Simulation summary

Yb2O2Te [P-3m1], at 3 GPa; N12-SX (remark: 4f levels left out); calculated direct band gap 1.259 eV; direction-averaged hole mass mh (harmonic mean) 0.312 m_0
Zn3Mg2S2Te3 [R3m]; DFT (PBEsol); calculated direct band gap 0.628 eV
NbAu3S2Se2 [Cmm2]; hybrid DFT (HSE06); calculated direct band gap 2.062 eV
InCuBr4 [C2/m]; GLLB-SC; calculated direct band gap 2.248 eV
pyrite-type SnO2 [Pa-3], +1.12% shear strain between [110] and [001]; hybrid DFT (HSE06); calculated direct band gap 2.725 eV; energy difference ΔE with respect to the unstrained lattice 0.548 meV/atom; σ_shear 1.402 GPa; vs lab value: SnO2 (P42/mnm): band gap 3.6 eV (n-type)
ordered PbSe0.5S0.5 [P4/mmm], sheared by +1.5% between the [001] and [110] axes; CAM-B3LYP; calculated direct band gap 3.127 eV; energy difference ΔE with respect to the unstrained lattice 0.448 meV/atom; σ_shear 0.334 GPa; vs lab value: unstrained PbSe0.5S0.5 (alloy, Fm-3m): band gap 0.33 eV (300 K)
corundum-type In2S3, uniaxial [11-20] strain of -1%; DFT (PBEsol); calculated direct band gap 0.671 eV; vs lab value: unstrained In2S3 (β, I41/amd): smallest direct gap 2.0 eV (300 K, optical)
C7H7NO2S4 [P21/c], at 2 GPa; DD-RSH-CAM; calculated direct band gap 3.116 eV
GaNaAs [C2/m]; revM11; calculated direct band gap 4.631 eV
C12H4I4Se2S4 [P-1], at 8 GPa; ωB97X; calculated direct band gap 3.701 eV
ZnGe2O5 [C2/c]; GW (G₀W₀@r2SCAN); calculated direct band gap 4.510 eV
ZnCd4STeSe3 [C2], uniaxial [010] strain of +0.8%; hybrid DFT (HSE06); calculated direct band gap 1.492 eV
HgMgSe2 [R3m], on the lattice of HgMgS2; HSE06@PBE; calculated direct band gap 1.420 eV
SiPH6F [R3m]; r2SCAN+D3(BJ); calculated direct band gap 5.472 eV
AlMnSi [Pnma]; hybrid DFT (HSE06); calculated direct band gap 2.278 eV
VTiO3 [R3c]; GW (G₀W₀@r2SCAN); calculated direct band gap 1.063 eV